First-principles data

K1 S3 Sb1 in Amm2 | r²SCAN+rVV10 | computed band gap: 0.37 eV
PdCl<sub>3</sub> (palladium chloride) in P3<sub>1</sub>12 | r²SCAN+rVV10 | formation energy: -0.66 eV/atom
LiYSb (lithium yttrium antimonide) in P6<sub>3</sub>/mmc | r2SCAN | magnetic moment: 0.00 μB/atom
CsInBiSb (cesium indium bismuth antimonide) in Pc | r²SCAN+rVV10 | formation energy: -0.40 eV/atom
Cr<sub>2</sub>V<sub>3</sub>Se<sub>6</sub> (chromium vanadium selenide) in P-31m | r2SCAN | density: 5.83 g/cm³ | energy above competing phases: 45 meV/atom | cohesive energy: 4.21 eV/atom
NaSc2TaC2 in No. 194 | r2SCAN | formation energy: -0.55 eV/atom
TlTaF<sub>6</sub> (thallium tantalum fluoride) in R-3 | r2SCAN | magnetic moment: 0.00 μB/atom
intermetallic Mg<sub>5</sub>CdPb<sub>3</sub> in P3m1 | r2SCAN | formation energy: -0.12 eV/atom
Cs<sub>2</sub>AgFe<sub>2</sub>O<sub>3</sub> (cesium silver iron oxide) in P6<sub>3</sub>/m | r2SCAN | formation energy: -1.14 eV/atom
intermetallic Sc<sub>5</sub>Mg<sub>3</sub>Rh<sub>2</sub>Cd<sub>2</sub> in F-43m | r2SCAN | magnetic moment: 0.00 μB/atom
NaNi3O6 in C2/m | r2SCAN | volume: 11.6 Å³/atom
Lu7Te8I5 in Cm | r²SCAN+D4 | formation energy: -1.54 eV/atom
intermetallic ScPtSn in P-62m | r2SCAN | formation energy: -1.07 eV/atom
EuCO3 in R3m | r²SCAN+rVV10 | magnetic moment: 1.40 μB/atom
O5 Sb2 in C2/c | r2SCAN | electronic permittivity by r2SCAN: 4.44
Li4IrO4 in Pmmm | r2SCAN | magnetic moment: 0.00 μB/atom
Li3HgN in Pm-3m | r2SCAN | density: 5.91 g/cm³ | energy above competing phases: 63 meV/atom | cohesive energy: 2.34 eV/atom | states at Fermi level: 0.04 per eV per atom
NiSiTe in R-3m | r²SCAN+rVV10 | magnetic moment: 0.00 μB/atom
Y<sub>2</sub>Hf<sub>2</sub>O<sub>7</sub> (yttrium hafnium oxide) in Amm2 | DD-r²SCANH with spin-orbit coupling | computed band gap: 5.37 eV
intermetallic Cu<sub>2</sub>Be in P-62m, spin polarization neglected | r2SCAN | volume: 10.2 Å³/atom
tetradymite-type Sb2Te2Se in R-3m | r²SCAN+D4 | volume: 31.3 Å³/atom [experimental value: volume 30.32 Å³/atom (302 K, diffraction)]
CeScAs (cerium scandium arsenide) in I4/mmm | r2SCAN | volume: 24.5 Å³/atom
Mg3BN3 in P63/m | r2SCAN | density: 2.96 g/cm³ | cohesive energy: 4.68 eV/atom [experimental value: Mg3BN3 (hexagonal, Mg3BN3(I), low-pressure phase, P63/mmc): density 2.4 g/cm³ (calculated from lattice parameters)]
RbClF2 in I4/mcm | r²SCAN+rVV10 | volume: 19.8 Å³/atom